Computed values

Formula	Symmetry	Theory	Volume per atom [Å³ per atom]	expt.
Ba5Ga4Te4S7	Imm2, no. 44	r2SCAN+rVV10	29.4	-
BaPb(BO3)2	R-3, no. 148	r2SCAN	13.7	-
half-Heusler CoMnTe	-	r2SCAN	16.6	-
cesium calcium lead chloride (Cs3CaPb2Cl9)	P-3m1, no. 164	r2SCAN+rVV10	34.1	-
titanium telluride (TiTe2)	R-3m, no. 166	r2SCAN+rVV10	28.3	TiTe2 (P-3m1): volume = 26.76 Å³/atom (diffraction)
Ti5Zn2Ga5	C2/m	r2SCAN	15.6	-
LiAcOS	P4/nmm	r2SCAN	19.0	-
AuGeSe	Pca2_1, no. 29	r2SCAN	21.1	-